Calculated properties

With PET-OMat-S+D3(BJ) (machine-learned potential), we obtain for Al₂SeS [P2/m, #10] a volume of 23 Å³/atom.

Calculations on Mg₂Y [Fd3̄m, #227] with LDA yield a volume of 24 Å³/atom. Experimentally, Mg2Y (P63/mmc) has a volume of 25.47 Å³/atom (diffraction).

Calculations on FrCs₂TaO₄ [I4̄2m, #121] with HSE yield a volume of 27 Å³/atom.

With SCAN, we obtain for CaSnTe₂ [C2/m, #12] a volume of 32 Å³/atom.

With HISS, we obtain for Nb2Ir3Pt3 [Fmmm] a volume of 15 Å³/atom.

With vdW-DF-cx, we obtain for Sr₄ZnCdBi₄ [Cm, #8] a volume of 33 Å³/atom.

Calculations on Ag₃PS₄ [P4̄3m, #215] with PET-MAD-S 1.6 (machine-learned potential) yield a volume of 22 Å³/atom. Experiment gives Ag3PS4 (Pmn21) a volume of 21.32 Å³/atom (diffraction).

Calculations on Ca₂SiAl [Cmcm, #63] with HSE12s yield a volume of 24 Å³/atom.

With GGA-PBEsol, we obtain for FrRbAg₂Te₂ [P3̄m1, #164] a volume of 35 Å³/atom.

With r2SCAN+D3(BJ), we obtain for Hf₂PtS₆ [P3̄m1, #164] (-1% strain applied along the [112̄0] axis) a volume of 21 Å³/atom.

With PET-MAD-S 1.6 (machine-learned potential), we obtain for Cs₂InAs [Amm2, #38] a volume of 43 Å³/atom.

Calculations on Ca2Zn2In [Immm] with GGA-PBEsol yield a volume of 23 Å³/atom.

Calculations on PbSi3 [C2/m] with GGA-PBEsol yield a volume of 24 Å³/atom.

With MACE-MPA-0 (machine-learned potential), we obtain for orthorhombic tridymite (SiO₂) [C222₁, #20] (under 1.5 GPa) a volume of 15 Å³/atom. In experiments on SiO2 (C2221) at ambient pressure, the volume is 15.08 Å³/atom (diffraction).

Calculations on W₂N [P6₃/mmc, #194] (+1.6% equibiaxial strain in (0001)) with PET-OMAD-S (machine-learned potential) yield a volume of 12 Å³/atom.

With r²SCAN, we obtain for Ti2ZrVGe2 [P-4m2] a volume of 17 Å³/atom.

Calculations on LaAu2ZnGe2 [P-3m1] with SevenNet-0 (machine-learned potential) (remark: doubtful: it relaxed to a cell whose proportions differ from the given one's by over 8%) yield a volume of 20 Å³/atom.

Calculations on Ga₂IBr₃ [Cm, #8] with HSE06+D3(BJ) yield a volume of 34 Å³/atom.

With PET-OMAD-S (machine-learned potential), we obtain for Sr₂YAgSe₄ [P2/m, #10] a volume of 26 Å³/atom.

With HSE, we obtain for BaAgCuAs2 [I-4m2] a volume of 22 Å³/atom.

Calculations on Hf₂ZrC₃ [I4/mmm, #139] with HSE yield a volume of 13 Å³/atom.

Calculations on CaAu2Al [P63/mmc] with BLYP yield a volume of 22 Å³/atom.

Calculations on MnGa [Pm-3m] with SevenNet-0 (machine-learned potential) yield a volume of 14 Å³/atom.

Calculations on BeTe [P4₂/mnm, #136] with GFN1-xTB (tight binding) yield a volume of 23 Å³/atom.

Calculations on SrPt₅ [P6/mmm, #191] (+1.2% equibiaxial strain in (101̄0)) with r²SCAN yield a volume of 19 Å³/atom. Experimentally, unstrained SrPt5 (P6/mmm) has a volume of 18.35 Å³/atom (diffraction).

With HSE, we obtain for γ-CsPbI₃ [Pnma, #62] (-1% equibiaxial strain in (001)) a volume of 47 Å³/atom. When unstrained CsPbI3 (Pnma) is measured, the volume is 44.51 Å³/atom (295 K, diffraction).

With PET-MAD-S 1.6 (machine-learned potential), we obtain for Cs2Ag2TiS4 [C222] a volume of 28 Å³/atom. In the lab, Cs2Ag2TiS4 (P42/mcm) shows a volume of 27.35 Å³/atom (153 K, diffraction).

With BEEF-vdW, we obtain for InAlPAs [Pmm2, #25] (-2.4% equibiaxial strain in (010)) a volume of 24 Å³/atom.

Calculations on Ni2AuSn2 [P3m1] (at 3 GPa) with PET-OMat-S (machine-learned potential) yield a volume of 17 Å³/atom.

With GGA-PBEsol, we obtain for Ag3Au3H4F2 [Cm] a volume of 13 Å³/atom.

Calculations on Mo [Fddd, #70] with GGA-PBEsol yield a volume of 16 Å³/atom. Experimentally, Mo (Im-3m) has a volume of 15.58 Å³/atom (diffraction).

With GGA-PBEsol, we obtain for KRhF6 [R-3] (remark: doubtful: two programs disagree under PBEsol) a volume of 19 Å³/atom.